Experimentally, Lu2O3 (Ia-3) has a band gap of 5.5 eV (optical edge). monoclinic lutetia (#12) was studied in DD-r2SCANH with spin-orbit coupling, where its theoretical E_gap equals 6.72 eV.

Within GGA-PBEsol, Co3Si (#194) is found to have a V/N of 10.1 Å3/atom.

Within r²SCAN, F6K3Lu (#225) is found to have a V/N of 19.4 Å3/atom.

B2O12Ta3Tl3 (#189) was studied in HSE06, where its bandgap calculated with the HSE06 hybrid functional equals 3.36 eV.

In experiments on CaCl2 (Pnnm), the formation enthalpy is -798 kJ/mol, or -2.76 eV/atom (298 K). calcium chloride (#166) was studied in r2SCAN+rVV10, where its ΔHf equals -2.78 eV per atom.

Within HSEsol, Au3S2Tl (#164) is found to have a ΔHf of -0.13 eV per atom.

KCuCrF6 (P-1) was studied in r²SCAN, where its ΔHf equals -2.70 eV per atom.

Within r2SCAN+rVV10, AgBH4O4 (#32) is found to have a magnetic moment per atom of 0.00 μB per atom.

Within DD-r2SCANH with spin-orbit coupling, LiLuSi2O6 (C2/c) is found to have a DD-r²SCANH direct–fundamental gap difference Eg,dir − Eg of 0.00 eV.

Ba2EuCu3O7 (Pmmm) was studied in r²SCAN, where its mass density equals 6.96 g/cm^3, its decomposition energy (negative if stable) equals -2 meV/atom, its cohesive energy equals 4.84 eV per atom and its DOS(EF) equals 0.22 per eV per atom.

Within r2SCAN+rVV10, Cl6In3Y (#4) is found to have a magnetic moment per atom of 0.00 μB per atom.

Measurements on TlCuSe (P4/nmm) find a formation enthalpy of -80.5 kJ/mol (298 K, EMF). TlCuSe (P63/mmc) was studied in r2SCAN+rVV10, where its ΔHf equals -0.29 eV per atom.

Within r²SCAN, Ir3Re (#221) is found to have a V/N of 14.2 Å3/atom.

Within DD-r2SCANH, Cl6K2Ni (#225) is found to have a theoretical E_gap of 2.14 eV.

Within GGA-PBE, Cu2La2Sc (#127) is found to have a mass density of 6.02 g/cm^3, a decomposition energy (negative if stable) of 80 meV/atom, a cohesive energy of 4.03 eV per atom and a DOS(EF) of 1.16 per eV per atom.

LiTeTl (#194) was studied in r2SCAN+rVV10, where its theoretical E_gap equals 0.48 eV.

Within r²SCAN, Lu2CuPS2 (R3m) is found to have a V/N of 20.0 Å3/atom.

As measured, O7Pb2Se2 (orthorhombic) has a band gap of 3.49 eV (single crystal) and a density of 6.454 g/cm³ (single crystal, calculated from X-ray cell). O7Pb2Se2 (#11) was studied in r2SCANh, where its theoretical min. direct gap equals 4.33 eV, its theoretical Eg^SOC equals 4.01 eV, its mass density equals 6.59 g/cm^3 and its decomposition energy (negative if stable) equals 26 meV/atom.

Within r2SCAN+D4, Cd2IP3 (#15) is found to have a magnetic moment per atom of 0.00 μB per atom.

β-hafnium molybdate (#15) was studied in r2SCANh, where its theoretical E_gap equals 4.20 eV.

CaF6FeLi (#163) was studied in r2SCAN+U (remark: the magnetic order is undecided), where its magnetic moment per atom equals 0.00 μB per atom.

AuS2Tl (#74) was studied in r²SCAN, where its ΔHf equals -0.20 eV per atom.

FeNi2Ti (#194) was studied in r²SCAN, where its magnetic moment per atom equals 0.48 μB per atom.

Within r²SCAN, CsHO3S (#160) is found to have a magnetic moment per atom of 0.00 μB per atom.